Calculated properties

crystal & space group & system & method & remark & result & expt. \\
\hline
VBe3O4 & Pm-3m & - & revPBE & - & density of states within about 0.4 eV of the Fermi level 0.055 states/eV per atom; largest spin moment on one atom 2.380 μB & - \\
GaAl3B2N6 & Cm & - & rev-vdW-DF2 & - & volume 11.2 Å³ per atom & - \\
InAgPCl & P-6m2 & - & SevenNet-0 (machine-learned potential) & without LO-TO splitting & highest zone-center phonon frequency 192 cm⁻¹ & - \\
ordered Na0.5Li0.5YS2 & Cm & - & PBEsol & - & mean electron effective mass 0.47 electron masses & - \\
InGa3Al2P6 & Pm & +1.5% uniaxial strain along [010], other dimensions held & SevenNet-l3i5 (machine-learned potential) & - & energy relative to the unstrained cell 1.984 meV/atom; uniaxial stress, positive in tension 1.904 GPa & - \\
ordered PbSe0.6Te0.4 & C2/m & -0.8% biaxial strain in the (0001) plane & r2SCAN & - & volume 31.3 Å³ per atom & - \\
FeSi-type RuGe & - & at 3 GPa & PBE & doubtful: the gap is so narrow that the bands may be crossed or inverted & calculated smallest direct gap 0.244 eV & RuGe (B20 cubic, P213) at ambient pressure: band gap 0.15 eV (ceramic, electrical resistivity) \\
Al2PCl & P-6m2 & - & rev-vdW-DF2 & - & density of states within about 0.2 eV of the Fermi level 0.285 states/eV per atom & - \\
MoNaSO & R3m & - & PBEsol & - & formation energy -1.19 eV per atom & - \\
NbNi4Ge3 & Pm & - & PET-OMat-S (machine-learned potential) & - & lowest optical phonon at the zone centre (negative if imaginary) 64.76 cm⁻¹ & - \\
In4Ga4SSe7 & P3m1 & at 8 GPa & PBE+D3(BJ) & - & mean electron effective mass 0.45 electron masses & - \\
Ni6FeOs & C2/m & +3% biaxial strain in the (001) plane & MACE-MPA-0 (machine-learned potential) & - & volume 11.9 Å³ per atom & - \\
rutile MgF2 & - & -2.4% biaxial strain in the (001) plane & PBE+D3 & - & volume 11.1 Å³ per atom & unstrained MgF2 (P42/mnm): volume 10.88 Å³/atom (diffraction) \\
ordered K0.5Li0.5TaO3 & R32 & - & MACE-MPA-0 (machine-learned potential) & - & formation energy -2.78 eV per atom & - \\
SiO2 & P6222 & - & PBE & - & volume 14.0 Å³ per atom & volume 13.23 Å³/atom (diffraction) \\
MoSeTe & P-6m2 & - & rev-vdW-DF2 & - & lattice constant a 3.417 Å; lattice constant c 27.07 Å; density 7.341 g/cm³; mean distance to the nearest neighbour 2.625 Å; shortest distance from Te to its first shell of neighbours 2.712 Å; longest distance from Te to its first shell of neighbours 2.719 Å & - \\
HfGeSi2O8 & Imm2 & -1% biaxial strain in the (001) plane & HSE06@PBE & - & calculated band gap 4.63 eV & - \\
Ga3Al5As8 & P3m1 & P3m1 order with 25% unlike pairs & MACE-MPA-0+D3(BJ) (machine-learned potential) & - & formation energy -0.38 eV per atom & - \\
NaOH & R3m & +1.5% shear strain between [0001] and [11-20] & PBEsol & doubtful & hole mass (harmonic mean over directions) 1.359 m_e & - \\
CuAl & R-3m & - & PBEsol & - & bulk modulus 121 GPa & - \\
1T-CrS2 & - & - & LDA & - & net magnetic moment 0.69 μB per atom & - \\
AlB3N2P2 & P3m1 & +2.4% biaxial strain in the (0001) plane, other dimensions held & GFN1-xTB (tight binding) & - & density of states within about 0.2 eV of the Fermi level 0.185 states/eV per atom; energy relative to the unstrained cell 22.12 meV/atom; mean in-plane stress, positive in tension 12.35 GPa & - \\
Zr2BiNaO6 & P4/mmm & - & PBEsol & - & calculated band gap 1.85 eV & - \\
ZrSSe & - & 2D form & r2SCAN & doubtful & electron affinity 5.20 eV & - \\
VCsI3 & P6_3/mmc & spins ferromagnetic & HSE03 & - & largest spin moment on one atom 2.675 μB & VCsI3 (CsNiCl3 type, P63/mmc): ordered moment 1.64 μB (for V, neutron diffraction) \\
Pd2IrFe & Fm-3m & - & rSCAN & - & calculated band gap 0.00 eV & - \\
TiWO4 & Pmmm & -1.5% biaxial strain in the (100) plane & r2SCAN & - & calculated band gap 0.00 eV & - \\
Ni5CoFe2 & Pmmm & - & r2SCAN & doubtful: it includes the strain energy of another functional's geometry & formation energy -0.12 eV per atom & - \\
ErAgOS & I-4m2 & - & r2SCAN & - & net magnetic moment 0.72 μB per atom & - \\
BiTaO4 & Cmc21 & - & MS2 & - & calculated smallest direct gap 3.175 eV & BiTaO4 (P-1): band gap 3.06 eV (powder, UV-vis diffuse reflectance) \\
Ni2PdRuSi4 & Pm & +2.25% uniaxial strain along [010] & PBEsol & - & volume 13.0 Å³ per atom & - \\
VTaN2 & Pmm2 & - & PBEsol & without LO-TO splitting & highest zone-center phonon frequency 647 cm⁻¹ & - \\